Simulation summary

We ran LDA on K$_{2}$CdSiTe$_{4}$ in #42 and found that its theoretical bandgap is 0.6 eV.

When LaCO in #12 is calculated with M11, the theoretical bandgap is 9.4 eV.

We ran PBEsol on A15 V3Pd in Pm-3n (+3.6% shear strain between [110] and [001]) and found that its theoretical bandgap is 0.0 eV. Experiment gives unstrained V3Pd (A15, Pm-3n) a band gap of 0 eV (a metal, no gap).

We ran PBEsol on Mg$_{7}$Ga intermetallic in #187 and found that its theoretical bandgap is 0.0 eV.

We ran LDA on RbLiH$_{2}$Br$_{2}$Cl$_{2}$ in #5 (ε_[010] = -2.4%, uniaxial) and found that its theoretical bandgap is 4.4 eV.

We ran WC on Ca2Bi2O7 in C2/m and found that its theoretical bandgap is 1.0 eV.

We ran WC on ordered Ti$_{1.5}$Hf$_{1.5}$V in #71 (P = 8 GPa) and found that its theoretical bandgap is 0.0 eV.

When Y4IrTe3 in Cmmm (Cmmm order) is calculated with OFR2, the theoretical bandgap is 0.0 eV.

We ran evGW0@r²SCAN on C$_{26}$H$_{8}$Cl$_{2}$F$_{14}$N$_{2}$O$_{4}$ in #2 and found that its theoretical bandgap is 3.9 eV.

We ran HISS on RhPt$_{3}$ intermetallic in #221 (ε$_{biax}$ = +2.4% in the (001) plane, all other strains zero) and found that its theoretical bandgap is 0.0 eV.

We ran r²SCAN+SOC on Ba4AgAu2Bi in R3m (R3m order with 50% unlike pairs) and found that its theoretical bandgap is 0.0 eV.

We ran MS-B86bl on the niobium chromium aluminum boride Nb$_{3}$CrAl$_{2}$B$_{2}$ in #156 and found that its theoretical bandgap is 0.0 eV.

We ran HSE06 on Pb3SnS2Se2 in Pmm2 and found that its theoretical bandgap is 0.4 eV.

When Sr$_{3}$Si$_{2}$O$_{7}$ in #139 is calculated with HSE06, the theoretical bandgap is 5.5 eV.

When orthorhombic SZO in #62 (ε_[100] = +2.4%, uniaxial) is calculated with SCAN+rVV10, the theoretical bandgap is 4.2 eV.

When ZrW$_{2}$ intermetallic in #194 is calculated with HSE06, the theoretical bandgap is 0.0 eV. Experiment gives ZrW2 (Fd-3m) a band gap of 0 eV (a metal, no gap).

When the barium calcium aluminum oxide BaCaAl$_{2}$O$_{5}$ in #8 (keeping the SrCaAl$_{2}$O$_{5}$ lattice) is calculated with HSE06, the theoretical bandgap is 4.3 eV.

We ran HSE06 on Sn$_{5}$SSe$_{3}$Te in #107 (P = 1 GPa) (remark: doubtful: the gap is so narrow that the bands may be crossed or inverted) and found that its theoretical bandgap is 0.1 eV.

We ran HSE06 on the sodium lanthanum zirconium oxide NaLaZr$_{2}$O$_{6}$ in #146 (ε_[1-100] = -2.25%, uniaxial) and found that its theoretical bandgap is 5.5 eV.

We ran evGW0@r²SCAN on CsRbCdNiF$_{6}$ in #216 (alternating spin-up and spin-down (111) planes) and found that its theoretical bandgap is 6.5 eV.

When C4H8N2S2 in C2/c is calculated with evGW0@PBEsol, the theoretical bandgap is 6.1 eV.

When the titanium chromium nitride Ti$_{4}$CrN$_{4}$ in #87 is calculated with PBEsol+SOC, the theoretical bandgap is 0.0 eV.

We ran PBEsol on Hf$_{3}$ZrC$_{3}$N in #38 and found that its theoretical bandgap is 0.0 eV.

When the magnesium mercury telluride MgHg$_{2}$Te$_{3}$ in #44 is calculated with HSE06, the theoretical bandgap is 1.0 eV.

When Ta$_{2}$TiNb$_{12}$ intermetallic in #87 (under uniaxial strain of -2.25% in the [001] direction, other dimensions fixed) is calculated with HSE06, the theoretical bandgap is 0.0 eV.

When Sr5N2Se2 in C2/m is calculated with N12-SX, the theoretical bandgap is 1.5 eV.

When beta-manganese dioxide (biaxial ε$_{∥}$ = -0.75%, (001) plane) is calculated with HISS, the theoretical bandgap is 2.6 eV. In experiments on unstrained MnO2 (P42/mnm), the band gap is 0.26 eV (powder).

When AlSiO$_{3}$ in #162 (biaxial ε$_{∥}$ = +1%, (0001) plane) is calculated with HSE06, the theoretical bandgap is 6.8 eV.

When Co3PdNi2 in P3m1 is calculated with PBEsol, the theoretical bandgap is 0.0 eV.

We ran r2SCAN on PtCo$_{3}$ intermetallic in #221 (biaxial ε$_{∥}$ = -1.6%, (110) plane) and found that its theoretical bandgap is 0.0 eV.

We ran HSE06 on the hafnium zirconium germanide Hf$_{2}$ZrGe$_{2}$ in #127 and found that its theoretical bandgap is 0.0 eV.

When the hafnium zirconium molybdenum silicide HfZr$_{3}$Mo$_{2}$Si$_{4}$ in #38 (biaxial ε$_{∥}$ = +2%, (001) plane) is calculated with HSE12, the theoretical bandgap is 0.0 eV.